Computed values

compound & symmetry & system & experiment & functional & remark & result \\
\hline
aluminum phosphide & P4$_2$/mnm, No. 136 & +3% uniaxial strain along [001] & unstrained AlP (F-43m): band gap = 2.45 eV (300 K) & GW (G₀W₀@r2SCAN) & - & calculated bandgap 2.4 eV \\
VRu$_2$Zn & P4/mmm, No. 123 & at 12 GPa & - & hybrid DFT (HSE06) & - & calculated bandgap 0.0 eV \\
AuPd3 & I4/mmm & - & - & BEEF-vdW & - & DOS within ~0.2 eV of E$_F$ 1.720 states/eV per atom; average band velocity magnitude at E$_F$ 2.148 10⁵ m/s \\
Mg$_3$Y$_2$Sc & P4/mmm, No. 123 & - & - & DFT (r2SCAN) & - & ΔH$_f$ -0.1 eV atom⁻¹ \\
GeSi2 & I41/amd & at 1.5 GPa & - & PET-MAD-S 1.6 (machine-learned potential) & - & volume 21 Å3/atom \\
β-magnesium silver antimonide & - & +2.25% biaxial strain in the (100) plane & unstrained MgAgSb (I-4c2): volume = 22.27 Å³/atom (diffraction) & optB88-vdW & - & volume 23 Å3/atom \\
BaMg2P2 & I4/mmm & - & - & DD-PBE0 & - & calculated direct gap E$_g$,dir 1.888 eV \\
K$_2$NaGaI$_4$ & P2/m, No. 10 & - & - & DFT (PBEsol) & - & Voigt–Reuss–Hill shear modulus 7.40 GPa; Young's modulus (Voigt–Reuss–Hill average) 19.13 GPa; polycrystalline Poisson's ratio ν (Hill average) 0.293; polycrystalline longitudinal elastic wave velocity v$_l$ 2.610 km/s; polycrystalline transverse sound velocity 1.413 km/s \\
BaLaAuGa & F$\bar{4}$3m, No. 216 & - & - & DFT (PBEsol) & - & volume 28 Å3/atom \\
Cs2LiGaCl6 & P-3m1 & - & - & DFT (PBEsol) & - & volume 27 Å3/atom \\
InAl$_4$As$_2$Sb$_3$ & Cm, No. 8 & -2% uniaxial strain along [010] & - & DFT (PBEsol) & without LO-TO splitting & highest-frequency Γ mode without LO–TO splitting 344 1/cm \\
CuBS2 & I-42d & +1% biaxial strain in the (110) plane & unstrained CuBS2 (I-42d): band gap = 3.61 eV (powder, UV-Vis diffuse reflectance) & evGW0@r2SCAN & - & calculated direct gap E$_g$,dir 2.545 eV \\
AcCuF$_6$ & C2/m, No. 12 & at 5 GPa & - & DFT (r2SCAN) & - & calculated bandgap 2.0 eV \\
Al3GaN2AsSb & Pmm2 & - & - & hybrid DFT (HSE06) & doubtful: the cell and its end members may not have kept one structure & Al$_4$N$_2$AsSb–Ga$_4$N$_2$AsSb mixing energy (Pmm2 endmembers as reference) -103.0 meV per atom \\
GaB$_2$As$_3$ & Imm2, No. 44 & - & - & MS-PBEl & - & volume 17 Å3/atom \\
MgIrAgAl & F-43m & - & - & hybrid DFT (HSE06) & - & K$_0$ 140 GPa \\
ZnHgS2 & Pmn21 & - & - & r2SCAN+D3(BJ)-ATM & - & volume 23 Å3/atom \\
Ca$_2$NaRbP$_2$ & P4mm & - & - & DFT (PBEsol) & - & calculated bandgap 1.1 eV \\
BaPb$_2$F$_6$ & Immm, No. 71 & at 7.5 GPa & - & r2SCAN0 & - & calculated bandgap 6.6 eV \\
FeNi$_3$Al$_4$ & P4/mmm, No. 123 & -1.2% biaxial strain in the (100) plane & - & DFT (r2SCAN) & - & min. optical phonon freq. at Γ (imag. as negative) 129.7 1/cm \\
Sn$_2$Ge$_3$S$_2$Se$_3$ & R3m, No. 160 & -2.25% uniaxial strain along [0001], other dimensions held & - & HSEsol & - & calculated direct gap E$_g$,dir 0.419 eV \\
Ni5AuPd2 & Cmmm & - & - & PET-OMat-S (machine-learned potential) & - & K$_0$ 178 GPa \\
diamond cubic lead & - & - & Pb (Fm-3m): volume = 30.32 Å³/atom (diffraction) & SG4 & - & volume 41 Å3/atom \\
half-Heusler HfIrAs & - & - & - & MACE-MPA-0 (machine-learned potential) & - & polycrystalline longitudinal elastic wave velocity v$_l$ 4.492 km/s; polycrystalline transverse sound velocity 2.112 km/s; elastic-constant Debye temperature T$_D$ 264.5 K \\